Calculated properties

compound  space group  case  method  remark  result  experiment
YInAl2N4  #82  +1.5% (001) biaxial strain  B3PW91  -  theoretical smallest valence-to-conduction band gap at the same k-point 3.592 eV; strain energy per atom 2.289 meV per atom; average of the two in-plane principal stresses (tension taken as positive) 1.821 GPa  -
Mg2BN2I  #15  -  SCAN+rVV10  -  theoretical smallest valence-to-conduction band gap at the same k-point 4.157 eV  -
ZnSe  #160  +2% (0001) biaxial strain  LC-ωPBE  -  theoretical smallest valence-to-conduction band gap at the same k-point 6.958 eV; strain energy per atom 8.177 meV per atom; average of the two in-plane principal stresses (tension taken as positive) 2.905 GPa  unstrained ZnSe (cubic, F-43m): band gap = 2.8 eV
SrCuSeF  #129  -  DFT (PBEsol)  -  theoretical smallest valence-to-conduction band gap at the same k-point 1.295 eV  SrCuSeF (P4/nmm): optical gap = 2.8 eV (at an unstated temperature, by optical transmission, on a film)
BaZrSb2O8  #164  -  PBEsol0  -  theoretical smallest valence-to-conduction band gap at the same k-point 5.317 eV; Voigt–Reuss–Hill shear modulus 26.18 GPa; Young's modulus (Voigt–Reuss–Hill average) 69.14 GPa; C11 124.0 GPa; C12 77.54 GPa; C13 26.78 GPa  -
GaAl4Sb5  Imm2  -  DFT (PBEsol)  -  theoretical smallest valence-to-conduction band gap at the same k-point 1.066 eV  Al0.8Ga0.2Sb (alloy, F-43m): band gap = 1.49 eV (300 K, cast ingot, p-type 8.6e17 to 2.8e18 cm-3, optical)
α-B  -  [11-20] axis strained uniaxially by +0.75%  r²SCAN0  -  theoretical smallest valence-to-conduction band gap at the same k-point 3.270 eV  B (amorphous): smallest direct gap = 2.08 eV (298 K, onset of direct absorption, tentative assignment, 0.37 um film, optical absorption)
Al2In2PAsSb2  Fmm2  +2% uniaxial strain along [100]  r²SCAN+D3(BJ)  -  theoretical smallest valence-to-conduction band gap at the same k-point 0.792 eV  -
CdCN2  I-4m2  -  HISS  -  theoretical smallest valence-to-conduction band gap at the same k-point 4.981 eV  -
Sc2YAlO6  #148  -  HSE06 hybrid DFT  -  theoretical smallest valence-to-conduction band gap at the same k-point 6.298 eV  -
chalcopyrite ZnSiAs2  -  -  HSE06 hybrid DFT  -  theoretical smallest valence-to-conduction band gap at the same k-point 1.823 eV  smallest direct gap = 2.13 eV (chalcopyrite, 298 K)
NaLi2BiI6  #146  +1.5% (0001) biaxial strain  HSE06 hybrid DFT  -  theoretical smallest valence-to-conduction band gap at the same k-point 3.493 eV  -
CsLiCu2Br4  I222  +1% uniaxial strain along [100]  DFT-LDA  -  theoretical smallest valence-to-conduction band gap at the same k-point 2.653 eV  -
α-Bi2SeO5  #39  under biaxial strain of +1.6% in the (100) plane, other dimensions fixed  RS-DDH  -  theoretical smallest valence-to-conduction band gap at the same k-point 4.707 eV  -
Ba4Se3Te  I4/mmm  -  HSE06 hybrid DFT  -  theoretical smallest valence-to-conduction band gap at the same k-point 2.671 eV  -
Al3PAsSb  #21  -3% [010] uniaxial strain, lateral dimensions fixed  r2SCAN meta-GGA  -  theoretical smallest valence-to-conduction band gap at the same k-point 1.466 eV  -
BaSrSe2O6  #148  [1-100] axis strained uniaxially by +0.5%  HSE06 hybrid DFT  -  theoretical smallest valence-to-conduction band gap at the same k-point 5.953 eV  -
AlS  #58  -  HSE06 hybrid DFT  -  theoretical smallest valence-to-conduction band gap at the same k-point 2.680 eV  -
Pb4SnS3Se2  Imm2  -1% biaxial strain in the (100) plane  HSE06 hybrid DFT  -  theoretical smallest valence-to-conduction band gap at the same k-point 0.489 eV; strain energy per atom 1.815 meV per atom; average of the two in-plane principal stresses (tension taken as positive) -1.078 GPa  -
BeInAlSe4  I-4  -  DD-r²SCANH  -  theoretical smallest valence-to-conduction band gap at the same k-point 2.981 eV  -
ZrMnCoGe  #216  +3% (001) biaxial strain  HSE06 hybrid DFT  -  theoretical smallest valence-to-conduction band gap at the same k-point 1.345 eV; strain energy per atom 28.60 meV per atom; average of the two in-plane principal stresses (tension taken as positive) 10.89 GPa  -
rocksalt PbTe  #225  +3.6% [111] uniaxial strain, lateral dimensions fixed  HSE06 hybrid DFT  -  theoretical smallest valence-to-conduction band gap at the same k-point 1.216 eV; strain energy per atom 8.521 meV per atom; axial stress under uniaxial loading (tensile positive) 2.155 GPa  unstrained PbTe (rocksalt, Fm-3m): smallest direct gap = 0.32 eV (300 K, direct)
montroydite (HgO)  #62  shear strain of +2.25% between the [100] and [001] directions  r²SCAN-L  doubtful: the k-points may have missed a band edge, or a crossing of bands  theoretical smallest valence-to-conduction band gap at the same k-point 1.772 eV  -
Pb2CdS3  #71  +3% (001) biaxial strain  GLLB-SC  -  theoretical smallest valence-to-conduction band gap at the same k-point 1.887 eV  -